| Crystal | Space group | System | Method | Remark | Result | experiment |
|---|---|---|---|---|---|---|
| NiAu₂ZrO₄ | C2/c, #15 | - | r²SCAN+U | - | site magnetic moment (max.) 1.68 μB; magnetic polarization J 0.00 T; E(lowest non-FM order) − E(FM) -1 meV per magnetic atom | - |
| BaCu₄N₂ | Cmmm, #65 | - | DFT (r2SCAN) | - | E_f -0.10 eV/atom | - |
| MgTe | P42/mmc | - | r²SCAN+rVV10 | - | magnetic moment per atom 0.00 μ_B/atom | - |
| NiAuTe | Cm | - | r²SCAN+rVV10 | - | E_f -0.09 eV/atom | - |
| PaNiAg4 | P21/m | - | DFT (r2SCAN) | - | E_f -0.09 eV/atom | - |
| Ni2Al2O5 | P21/m | - | r²SCAN+U | - | site magnetic moment (max.) 1.65 μB; magnetic polarization J 0.00 T; E(lowest non-FM order) − E(FM) -108 meV per magnetic atom | - |
| NiMo₃Te₃ | P2₁/m, #11 | - | r²SCAN+rVV10 | - | magnetic moment per atom 0.00 μ_B/atom | - |
| NbAuSn₂ | I4/mmm, #139 | - | DFT (r2SCAN) | - | calculated band-gap energy 0.00 eV | - |
| Na₂Ni₃Cl₈ | R3̄m, #166 | - | r²SCAN+U | - | V/N 21.8 Å³ per atom | - |
| antifluorite Rb₂O | - | (111) slab | DFT (r2SCAN) | - | surface energy σ 0.20 J/m2 | - |
| KBaNiIrO₆ | C2/m, #12 | - | DFT (r2SCAN) | the magnetic order is undecided | site magnetic moment (max.) 1.70 μB; magnetic polarization J 0.00 T; E(lowest non-FM order) − E(FM) -0.9 meV per magnetic atom | - |
| Cs2IF | R-3m | - | hybrid DFT (HSE06) | - | calculated minimum direct band gap 4.61 eV | - |
| CaAs | P6̄2m, #189 | - | r²SCAN+rVV10 | - | calculated band-gap energy 0.07 eV | - |
| In₃SbS₄ | R3̄m, #166 | - | r²SCAN+rVV10 | - | magnetic moment per atom 0.00 μ_B/atom | - |
| TaFeAl₂ | P3m1, #156 | - | DFT (r2SCAN) | - | site magnetic moment (max.) 2.32 μB; magnetic polarization J 0.41 T; magnitude of the spin polarisation of the Fermi-level density of states 20 %; E(lowest non-FM order) − E(FM) 8 meV per magnetic atom | - |
| Cs2ErInBr6 | C2/c | - | r²SCAN+rVV10 | - | theoretical density 4.61 g/cm³; E_compound − E_competing phases 11 meV atom⁻¹ | - |
| Sr₂CoGaO₅ | Cc, #9 | - | hybrid DFT (HSE06) | - | mean AM spin splitting at the HSE06 level 0.045 eV | - |
| LiBeAlO3 | R3m | - | AFQMC on cohesion (with the RPA's size correction) | - | atomisation energy per atom calculated with AFQMC 5.83 eV/atom; proportion of the cohesion energy arising from correlation effects 28 % | - |
| NiHf₂O₆ | P2₁2₁2₁, #19 | - | r²SCAN+U | - | calculated minimum direct band gap 1.76 eV | - |
| MoOBr₃ | P4₂nm, #102 | - | a test of r²SCAN+U+rVV10's magnetic order (no splitting calculated) | - | mean AM spin splitting at the HSE06 level 0.000 eV | - |
| Na₃Si₃N₅ | P2₁, #4 | - | hybrid DFT (HSE06) | - | V/N 11.3 Å³ per atom | - |
| Li₂B₃ON₃ | Pm, #6 | - | DFT (r2SCAN) | - | V/N 8.3 Å³ per atom | - |
| TaCN₃ | R3̄, #148 | - | r²SCAN+rVV10 | - | V/N 10.4 Å³ per atom | - |
| LaAs | Cmcm, #63 | - | DFT (r2SCAN) | - | V/N 28.3 Å³ per atom | LaAs (Fm-3m): volume = 29.09 Å³/atom (diffraction) |
| Be₈SiB₄ | R3m, #160 | - | hybrid DFT (HSE06) | - | calculated band-gap energy 0.11 eV | - |
| SrY3HfN5 | R3m | - | DFT (r2SCAN) | - | calculated band-gap energy 0.90 eV | - |
| Ta₃V₆MnSi₂ | P3m1, #156 | - | DFT (r2SCAN) | - | incompressibility 182 GPa | - |
| FeB-type HfB | Pnma, #62 | - | DFT (r2SCAN) | - | magnetic moment per atom 0.00 μ_B/atom | - |
| Fe₇Sn | Im3̄m, #229 | double counting: fixed, bands: pbesol, kelvin: 600 | PBEsol+DMFT at 600 K with a fixed double counting, paramagnetic | - | paramagnetic DMFT band gap 0.0 eV; largest long-lived local moment of the paramagnet along a single axis from dynamical mean-field theory 2.36 μB; largest DMFT instantaneous on-site magnetic moment (z component) 2.64 μB | - |
| TiIn | P4/mmm | - | DFT (r2SCAN) | - | calculated band-gap energy 0.00 eV | - |
| YNiNbO₅ | P1̄, #2 | - | r²SCAN+U | - | theoretical density 5.59 g/cm³; E_compound − E_competing phases 72 meV atom⁻¹ | - |
| Ni₂MoSe₅ | P6̄m2, #187 | - | r²SCAN+rVV10 | - | theoretical density 6.66 g/cm³; E_compound − E_competing phases 83 meV atom⁻¹; cohesive energy 4.10 eV/atom; density of states at the Fermi level 0.32 per eV per atom | - |